First-principles data

[DFT (r2SCAN)] Li5PS4Cl2 (space group Amm2), +0.75% uniaxial strain along [010]: directionally averaged hole effective mass (harmonic mean) = 1.550 m_0
[PET-OMAD-S (machine-learned potential)] PtPb4 (space group P4/nbm), at 3 GPa: volume per atom = 25.4 Å^3/atom; vs experiment: PtPb4 (P4/nbm) at ambient pressure: volume 26.55 Å³/atom (diffraction)
[DFT (PBE)] InGa₂AlO₆ (space group R3), (0001) in-plane biaxial strain of +0.75%: unit cell dimension a = 5.162 angstrom, c = 13.70 angstrom, theoretical density = 5.945 g/cm^3, mean nearest-neighbor separation = 1.958 angstrom, shortest bond length from Al to its first coordination sphere = 1.897 angstrom, longest Al–X distance (X = first-shell neighbor) = 2.021 angstrom
[r2SCAN+D3(BJ)] ZnTeCl (space group P2₁/m): theoretical density = 4.715 g/cm^3, mean nearest-neighbor separation = 2.365 angstrom, unit cell dimension a = 4.243 angstrom, unit cell dimension b = 5.686 angstrom, c = 6.669 angstrom, interaxial angle β in the conventional cell = 90.00 degrees
[MACE-MPA-0 (machine-learned potential)] beta-PdCu, at 3 GPa: volume per atom = 13.5 Å^3/atom; vs experiment: PdCu (Pm-3m) at ambient pressure: volume 13.34 Å³/atom (diffraction)
[MS2] Mg₂Pb (space group Fm3̄m), at 2 GPa: volume per atom = 25.4 Å^3/atom; vs experiment: Mg2Pb (Fm-3m) at ambient pressure: volume 26.38 Å³/atom (293 K, diffraction)
[GW (G0W0 from LDA)] InAlPSb (space group Pmm2), under uniaxial strain of -1% in the [001] direction: computed E_g = 0.55 eV
[SevenNet-l3i5 (machine-learned potential)] BAlNP (space group R3m), +2% biaxial strain in the (0001) plane: E(ε) − E(0) = 9.289 meV/atom, average of the two in-plane principal stresses (tension taken as positive) = 6.271 GPa
[PBE0@PBE] Ge4SSe2Te (space group Pm), +1.5% uniaxial strain along [100], other dimensions held: computed direct band gap = 1.964 eV
[revPBE] BeCd2ZnSe4 (space group Pm), +1.5% biaxial strain in the (100) plane: directionally averaged hole effective mass (harmonic mean) = 0.299 m_0
[PET-OMat-S (machine-learned potential)] RuPtPdNi (space group Pmmm): VRH shear modulus G = 88.64 GPa, Hill Young's modulus E_H = 234.3 GPa, Poisson's ratio from the Hill-averaged bulk and shear moduli = 0.322, longitudinal sound speed in the polycrystalline material = 4.951 km s⁻¹, S-wave velocity of the polycrystalline material = 2.539 km s⁻¹, elastic Debye temperature θ_D = 351.9 K
[PET-MAD-S 1.6 (machine-learned potential)] rutile-type SiO₂: volume per atom = 7.8 Å^3/atom; vs experiment: volume 7.77 Å³/atom (diffraction)
[MS2] ordered Ga₀.₇₅Al₀.₂₅P (space group Cm), (010) in-plane biaxial strain of +1% (remark: doubtful: the k-points may have missed a band edge, or a crossing of bands): conduction-band effective mass = 0.40 m_0
[PBE+D3(BJ)] inverse perovskite Sr₃SnO, under uniaxial strain of -1% in the [110] direction: volume per atom = 26.7 Å^3/atom
[MACE-MPA-0+D3(BJ) (machine-learned potential)] SrAl₂HfO₆ (space group R32): volume per atom = 10.3 Å^3/atom
[DFT (r2SCAN)] anti-NiAs-type NbN: volume per atom = 10.7 Å^3/atom; vs experiment: volume 10.55 Å³/atom (diffraction)
[DFT (PBE)] Mo₄GaTe₈ (space group F4̄3m), (001) in-plane biaxial strain of +1%: total magnetic moment per atom = 0.07 μB per atom
[DFT (PBEsol)] Y₂CrCoO₆ (space group P6̄m2): volume per atom = 12.0 Å^3/atom
[SevenNet-0 (machine-learned potential)] ordered Sn₀.₁₂₅Ge₀.₁₂₅Si₀.₇₅ (space group P4̄2m), at 2 GPa (remark: without LO-TO splitting): ω_max(Γ) = 414 cm-1
[DFT (LDA)] Al₂B₃N₄Sb (space group Cm) (remark: doubtful: it includes the strain energy of another functional's geometry): ΔH_f = -0.91 eV atom⁻¹
[revPBE] FeNiCdZn (space group Pmm2), (001) in-plane biaxial strain of -2.4%: density of states within about 0.2 eV of the Fermi energy = 0.595 states/eV per atom, mean Fermi velocity ⟨v_F⟩ = 3.583 10⁵ m/s, spin polarization near the Fermi level = -47.87 %, maximum local spin moment = 2.682 Bohr magnetons
[SevenNet-l3i5 (machine-learned potential)] PtCoSi4 (space group P4/mmm) (remark: without LO-TO splitting): ω_max(Γ) = 361 cm-1
[SevenNet-0+D3(BJ) (machine-learned potential)] Li3AlAs2Mo2O14 (space group P-1), +2.4% uniaxial strain along [001], other dimensions held: E(ε) − E(0) = 2.535 meV/atom, σ_uniaxial (tensile > 0) = 2.946 GPa
[PET-OMAD-S (machine-learned potential)] Sr₂N (space group R3̄m), under uniaxial strain of +2.4% in the [0001] direction: lowest optical phonon frequency at Γ (imaginary shown as negative) = 100.7 cm-1
[DFT (LDA)] Sc₇YN₈ (space group Cmmm): density of states within about 0.4 eV of the Fermi energy = 0.045 states/eV per atom
[PET-OMat-S (machine-learned potential)] ordered Mg₀.₅Cd₀.₅S (space group P3m1), under uniaxial strain of +3% in the [112̄0] direction: volume per atom = 24.8 Å^3/atom
[r2SCAN+rVV10] LaTaO4 (space group P2/c), +1% uniaxial strain along [001]: conduction-band effective mass = 1.62 m_0
[GLLB-SC] ZnSc₂SiO₆ (space group I4/m) (remark: doubtful): directionally averaged hole effective mass (harmonic mean) = 1.289 m_0
[MACE-MPA-0 (machine-learned potential)] Mo₄Al₂CO (space group P3̄m1) (remark: without LO-TO splitting): ω_max(Γ) = 436 cm-1
[rev-vdW-DF2] ScB2N3 (space group C2/m): volume per atom = 8.9 Å^3/atom
[DFT (LDA)] NbSeTe (space group P6̄m2) (remark: doubtful: it includes the strain energy of another functional's geometry): ΔH_f = -0.64 eV atom⁻¹
[GFN1-xTB (tight binding)] GeBi₄Te₇ (space group P3̄m1), (0001) in-plane biaxial strain of +2%: volume per atom = 29.2 Å^3/atom